## ScNbFeSi2 (C2/m)
DFT (r2SCAN) results
heat of formation: -0.6 eV atom⁻¹

## FeTiF$_7$ (Imma, no. 74)
r2SCAN+U results
heat of formation: -3.1 eV atom⁻¹

## LiBiS$_2$ (R-3m, no. 166)
DFT (PBE) results
heat of formation: -0.8 eV atom⁻¹

## Ta$_4$Ni$_2$C (Fd-3m, no. 227)
DFT (r2SCAN) results
heat of formation: -0.5 eV atom⁻¹

## NbRuGe (Pnma, no. 62), no spin
DFT (r2SCAN) results
heat of formation: -0.5 eV atom⁻¹

## W3MoC4 (P-6m2)
DFT (PBE) results
heat of formation: -0.1 eV atom⁻¹

## La$_4$Yb$_3$Rh$_4$Te$_5$ (R-3m, no. 166)
DFT (PBE) results
heat of formation: -1.2 eV atom⁻¹

## half-Heusler ZrRhSb
DFT (r2SCAN) results
heat of formation: -1.1 eV atom⁻¹

## RbSn2 (P63/mmc)
DFT (r2SCAN) results
heat of formation: -0.2 eV atom⁻¹

## LiRaLaTe$_3$ (Cmcm, no. 63)
DFT (PBE) results
heat of formation: -1.5 eV atom⁻¹

## KGa$_3$ (I-4m2, no. 119)
DFT (PBE) results
heat of formation: -0.2 eV atom⁻¹

## Ba3SiO5 (P-43m)
hybrid DFT (HSE06) results
heat of formation: -2.9 eV atom⁻¹

## AcCdInO4 (P21/c)
DFT (r2SCAN) results
heat of formation: -2.3 eV atom⁻¹

## BiTi$_6$S$_8$ (P-6, no. 174)
DFT (r2SCAN) results
heat of formation: -1.5 eV atom⁻¹

## PtF4 (Cmce), no spin
DFT (PBE) results
heat of formation: -1.2 eV atom⁻¹
measured: PtF4 (Fdd2): formation enthalpy = -681.2 kJ/mol (at 298 K, by solution calorimetry)

## Y$_5$S$_7$ (C2/m, no. 12)
DFT (r2SCAN) results
heat of formation: -2.4 eV atom⁻¹